DFT results

With GFN1-xTB (tight binding), we obtain for SnGeSi₄N₈ (Pm) a bulk elastic modulus of 137 GPa.
Calculations on Pt4GeSi (C2/m) with MACE-MPA-0 (machine-learned potential) (remark: doubtful) yield a bulk elastic modulus of 183 GPa.
Calculations on Sr₂Co₅Cd₅ (P-6m2) with SevenNet-l3i5 (machine-learned potential) yield a bulk elastic modulus of 57 GPa.
With GFN1-xTB (tight binding), we obtain for Bi2Te3 (R-3m) a bulk elastic modulus of 63 GPa. Experimentally, it has a bulk modulus of 37.4 GPa (at room temperature).
Calculations on In3PAsSb (P3m1) with PET-OMat-S (machine-learned potential) yield a bulk elastic modulus of 45 GPa.
Calculations on MnFeNi2 (Imm2) with MACE-MPA-0 (machine-learned potential) yield a bulk elastic modulus of 159 GPa.
With rigid-ion Morse (force field), we obtain for Sr₂ZrSnO₆ (Amm2) (remark: doubtful) a bulk elastic modulus of 168 GPa.
With PET-OMAD-S (machine-learned potential), we obtain for rock salt AgBr (Fm-3m) (started as P21/m) a bulk elastic modulus of 51 GPa. Experiment gives it a bulk modulus of 40.6 GPa (rock salt, single crystal, from stiffness constants).
Calculations on cubic SrHfO₃ (Pm-3m) with SevenNet-0 (machine-learned potential) yield a bulk elastic modulus of 168 GPa.
Calculations on LiAuO (I4/mmm) with PBE+D3 yield a bulk elastic modulus of 80 GPa.
Calculations on Sc₂InGaN₄ (Cmmm) with PET-OMat-S (machine-learned potential) yield a bulk elastic modulus of 177 GPa.
With DFT (PBEsol), we obtain for In2AlSbAs2 (Imm2) a bulk elastic modulus of 55 GPa.
Calculations on CoSn (Pm-3m) with SevenNet-l3i5 (machine-learned potential) yield a bulk elastic modulus of 155 GPa.
With SevenNet-0 (machine-learned potential), we obtain for BSbO₄ (P3₁21) a bulk elastic modulus of 41 GPa.
With DFT-LDA, we obtain for SnSi3 (P3m1) a bulk elastic modulus of 78 GPa.
With r2SCAN+rVV10, we obtain for 1T-PtSe₂ (on the lattice of PtS2) a bulk elastic modulus of 90 GPa.